First-principles data

| compound | symmetry | case | theory | remark | result | measured |
|---|---|---|---|---|---|---|
| intermetallic Zr2MgIn | Cmmm | - | DFT-PBEsol | - | νH 0.294; longitudinal sound velocity vl (polycrystalline) 4.806 km s⁻¹; transverse sound velocity vt of the polycrystalline aggregate 2.598 km s⁻¹; elastic Debye temperature θD 311.6 K | - |
| InGaSe3 (indium gallium selenide) | Cc | - | HSEsol | - | average electron effective mass 0.16 m_0 | - |
| A15 Ta3Au | - | -0.5% strain applied along the [001] axis | MACE-MPA-0 (machine-learned potential) | - | cell volume per atom 17.3 A^3/atom | unstrained Ta3Au (Pm-3n): volume = 17.78 Å³/atom (diffraction) |
| NbCo3Al2 | P4/mmm | at 20 GPa | DFT (LDA) | - | density of states N(E) averaged over approximately EF ± 0.2 eV 0.463 states/eV per atom | - |
| B1 F1 Se1 | R3m | - | rev-vdW-DF2 | doubtful | hole effective mass (harmonic mean over directions) 0.332 m_0 | - |
| gamma-TiAl | P4/mmm | - | DFT-r2SCAN | - | lowest ω_opt(Γ) (< 0 if imaginary) 318.4 cm^-1 | - |
| La2AgCd3 | P-6m2 | at 1.5 GPa | MACE-MPA-0 (machine-learned potential) | - | lowest ω_opt(Γ) (< 0 if imaginary) 49.00 cm^-1 | - |
| Al4 C1 O4 | Cmc2_1 | - | DFT-HSE06 | - | lowest ω_opt(Γ) (< 0 if imaginary) 158.7 cm^-1 | - |
| CuAlTe2 | R3m | - | DFT-r2SCAN | - | lowest ω_opt(Γ) (< 0 if imaginary) 42.94 cm^-1 | - |
| Hf2SnPtSe8 | P2/m | +2.4% uniaxial strain along [100] | SCAN+rVV10 | - | density of states N(E) averaged over approximately EF ± 0.4 eV 0.213 states/eV per atom | - |
| Ba2SrS3 (barium strontium sulfide) | P-3m1 | - | DFT-r2SCAN | - | cell volume per atom 31.2 A^3/atom | - |
| Pb1 S1 Se1 Sn1 | Cm | - | DFT-r2SCAN | doubtful: the gap is so narrow that the bands may be inverted | average electron effective mass 0.13 m_0 | - |
| Cs2ThCl4Br2 | C2/m | - | DFT-PBEsol | - | calculated bandgap 4.45 eV | - |
| intermetallic MgPtZnIn | F-43m | - | DFT-r2SCAN | without LO-TO splitting | ω_max(Γ) 238 cm^-1 | - |
| pyrite-type CoTe2 | - | - | DFT-PBEsol | - | formation enthalpy -0.24 eV per atom | CoTe2 (Pnnm): formation enthalpy = -0.282 eV/atom (measured at 603-723 K, corrected to 298 K with estimated heat capacity change, emf cell) |
| La1 Sb1 Sc1 Te1 | R3m | - | DFT-PBEsol | - | calculated bandgap 0.00 eV | - |
| B1 Ta1 Te1 | R-3m | - | rVV10 | - | formation enthalpy -0.39 eV per atom | - |
| Ni3Zn3Ga | R-3m | - | PET-OMat-S (machine-learned potential) | - | cell volume per atom 13.4 A^3/atom | - |
| Sc2CoRu2Ir | C2/m | - | DFT-HSE06 | - | magnetic moment 0.33 Bohr magnetons per atom | - |
| O6 Se1 Sr2 Zn1 | Fm-3m | - | sX-LDA | - | average electron effective mass 0.28 m_0 | - |
| Ag4SnSb (silver tin antimonide) | P4mm | - | OFR2 | - | density of states N(E) averaged over approximately EF ± 0.2 eV 0.306 states/eV per atom | - |
| Ba3SnS4 (barium tin sulfide) | Pmm2 | - | AM05 | - | formation enthalpy -1.82 eV per atom | - |
| B3 Ga1 Sb4 | P3m1 | - | SevenNet-0 (machine-learned potential) | - | lowest ω_opt(Γ) (< 0 if imaginary) 34.77 cm^-1 | - |
| RuBr3 (ruthenium bromide) | C2/m | - | r²SCAN+rVV10 | - | calculated density 5.484 g/cm3; mean distance to the closest neighbouring atom 2.497 Å; lattice parameter a 6.309 Å; b-axis length 10.76 Å; c 6.430 Å; conventional unit cell angle β 108.9 degrees | RuBr3 (phase not stated): density = 5.42 g/cm³ |